Task: estimate the DFT-PBEsol result for the (112̄0) surface plane of L11 NiCu (7.4-Å-thick slab).
Answer: surface energy 2.37 J/m²

Task: estimate the WC result for Pb substituting for In in InGaPSb (space group R3m) (1 in 7) (remark: doubtful: it includes the strain energy of another functional's geometry).
Answer: substitution energy 0.94 eV

Task: estimate the EAM (force field) result for Ag₃Pd (space group Pm3̄m, #221).
Answer: energy of mixing from Ag and Pd in the Fm-3m structure 60.54 meV/atom

Task: estimate the hybrid DFT (HSE06) result for a slab cut parallel to the (100) plane of MnP (thickness t ≈ 8 Å) (remark: doubtful: this k-mesh is coarse for a metal).
Answer: work function 4.93 eV

Q: What does DFT-PBE give for a substitutional Ga impurity at the Al site in VAl (space group P4/mmm, #123) (x_Ga = 25%)?
A: The density of states within about 0.4 eV of the Fermi level is 0.762 states/eV per atom.

Task: estimate the WC result for Nb substituting for Mo in WMoO6 (space group Amm2) (1 in 4) (remark: doubtful: it includes the strain energy of another functional's geometry).
Answer: substitution energy -0.81 eV

Q: What does DFT (r2SCAN) give for the (001) surface plane of PbCl2-type BaBr₂ (19.7-Å-thick slab)?
A: The surface energy is 0.25 J/m².

Q: What does DFT (r2SCAN) give for the (11-20) surface of In2S3 (space group R-3) (9.7 Å film)?
A: The ionization energy is 6.83 eV.

Task: estimate the GLLB-SC result for the (100) surface of beta-GaAlO3 (space group C2/m) (11.8 Å film).
Answer: theoretical band gap 5.72 eV
In experiments on GaAlO3 (alloy, R-3c), the band gap is 6.45 eV (film, XPS energy-loss onset).

Task: estimate the DFT-PBEsol result for the (100) surface plane of Fe₅Ni₂ (space group C2/m, #12) (4.1-Å-thick slab).
Answer: surface energy 2.65 J/m²

Task: estimate the PBE+D3(BJ) result for a neutral O vacancy defect in a sheet of H₂CdO₂ (calculated in a cell of 35 atoms) (remark: doubtful).
Answer: ionization energy 4.16 eV

Q: What does DFT-PBE give for a 2D sheet of ordered GeSe₀.₇₅S₀.₂₅?
A: The mean distance to the nearest neighbour is 2.492 Å, the height between the outermost atoms is 2.594 Å, the lattice constant a is 7.849 Å, the lattice constant b is 8.535 Å, the mean distance from Se to its 3 nearest neighbours is 2.622 Å and the mean distance from S to its 3 nearest neighbours is 2.473 Å.